- Mo₄S₃O₅, two-dimensional structure: PBEsol (remark: without LO-TO splitting) highest Γ-point phonon frequency 663 cm⁻¹
- Sr₂ZrTiO₆ (strontium zirconium titanium oxide) (space group Pmna): SevenNet-l3i5 (machine-learned potential) (remark: without LO-TO splitting) highest Γ-point phonon frequency 843 cm⁻¹
- Al₂AsSb (space group R3m), (0001) biaxial strain, ε = -1.6%: PBE (remark: without LO-TO splitting) highest Γ-point phonon frequency 352 cm⁻¹
- intermetallic MnTa₂Fe (space group P4/mmm): SevenNet-l3i5 (machine-learned potential) (remark: without LO-TO splitting) highest Γ-point phonon frequency 249 cm⁻¹
- TiO2 (space group P42/nmc): PBE (remark: without LO-TO splitting) highest Γ-point phonon frequency 643 cm⁻¹ [experiment: TiO2 (rutile, P42/mnm): highest zone-centre phonon = 826 cm⁻¹ (Raman)]
- BaTiO3 (space group Pm-3m), on the lattice of SrTiO3: PBE (remark: without LO-TO splitting) highest Γ-point phonon frequency 496 cm⁻¹ [experiment: unstrained BaTiO3 (tetragonal perovskite, P4mm): highest zone-centre phonon = 520 cm⁻¹ (powder, 300 K, Raman spectroscopy)]
- rock-salt ZrC: r²SCAN (remark: without LO-TO splitting) highest Γ-point phonon frequency 404 cm⁻¹ [experiment: zone-centre TO phonon = 13 THz (zone-centre optical mode, TO and LO not distinguished)]
- LuPt4P2 (space group P42/mnm): SevenNet-l3i5 (machine-learned potential) (remark: without LO-TO splitting) highest Γ-point phonon frequency 370 cm⁻¹
- LiSrGaP2 (space group I-4m2), +2% uniaxial strain along [110]: WC (remark: without LO-TO splitting) highest Γ-point phonon frequency 444 cm⁻¹
- B₂NP (space group R3m), [0001] axis strained uniaxially by +0.8%: GFN1-xTB (tight binding) (remark: without LO-TO splitting) highest Γ-point phonon frequency 938 cm⁻¹
- cubic BaSnO₃, +1% strain along [111], no Poisson relaxation: CHGNet 0.3.0 (machine-learned potential) (remark: without LO-TO splitting) highest Γ-point phonon frequency 497 cm⁻¹ [experiment: BaSnO3 (cubic perovskite, Pm-3m): highest zone-centre phonon = 723 cm⁻¹ (single crystal, LO3 mode, flux-grown, far-IR spectroscopy)]
- LaNaO₂ (lanthanum sodium oxide) (space group R3̄m): PBEsol (remark: without LO-TO splitting) highest Γ-point phonon frequency 477 cm⁻¹
- marcasite-type FeP₂, (001) biaxial strain, ε = +4.5%: r²SCAN (remark: without LO-TO splitting) highest Γ-point phonon frequency 427 cm⁻¹
- LiZnPSe₄ (space group I4̄), same cell size and shape as LiZnPS₄: PBEsol (remark: without LO-TO splitting) highest Γ-point phonon frequency 451 cm⁻¹
- SnP3 (space group R-3m), at 2 GPa: PET-MAD-S 1.6 (machine-learned potential) (remark: without LO-TO splitting) highest Γ-point phonon frequency 392 cm⁻¹
- L12 TiPt3 (space group Pm-3m), +1.2% biaxial strain in the (001) plane: AM05 (remark: doubtful: the differences between the cells may be largely numerical noise or rounding; without LO-TO splitting) highest Γ-point phonon frequency 193 cm⁻¹